Computed values

compound	space group	case	functional	remark	result	observed
FrCs2ScF6	I4/m	-	EV93	-	CBM effective mass 0.49 m_0	-
CuSnSb₂	Cmmm	-	HISS	-	average volume per atom 24.0 Å3/atom	-
Se2O	C2	-	RPA@r²SCAN	-	enthalpy of formation -0.14 eV/atom	-
TiSi₄C₅	I4̄m2	-	r²SCAN	-	enthalpy of formation -0.28 eV/atom	-
Mg₂Hg₃S₄Te	R3m	-	MACE-MPA-0 (machine-learned potential)	without LO-TO splitting	highest-frequency Γ mode without LO–TO splitting 332 cm-1	-
Zr₄RuAlN₂	P6̄m2	-	PBEsol	without LO-TO splitting	highest-frequency Γ mode without LO–TO splitting 512 cm-1	-
Cd2Mg5Se7	R3m	-	PBEsol	-	frequency of the lowest Γ-point optical mode (negative values denote imaginary frequencies) 20.57 cm-1	-
zircon-type YVO₄	-	uniaxial strain ∥ [001]: +1.5%	r²SCAN	without LO-TO splitting	highest-frequency Γ mode without LO–TO splitting 910 cm-1	unstrained YVO4 (I41/amd): highest zone-centre phonon 891 cm⁻¹ (powder, FT-Raman)
hexagonal WSi₂	-	uniaxial strain ∥ [112̄0]: +1.6%	PBEsol	-	energy relative to the unstrained structure 4.042 meV atom⁻¹; uniaxial stress σ (positive in tension) 5.989 GPa	-
BaMgTl₂Cl₆	R3̄	using the SrMgTl₂Cl₆ cell parameters	r²SCAN+rVV10+SOC	-	calculated VBM–CBM gap 4.03 eV	-
Bi₂PbSnO₆	R3̄	-	PBEsol	-	static dielectric constant 47.2	-
RbKZnSn	P2₁/m	-	PBEsol	-	calculated VBM–CBM gap 0.32 eV	-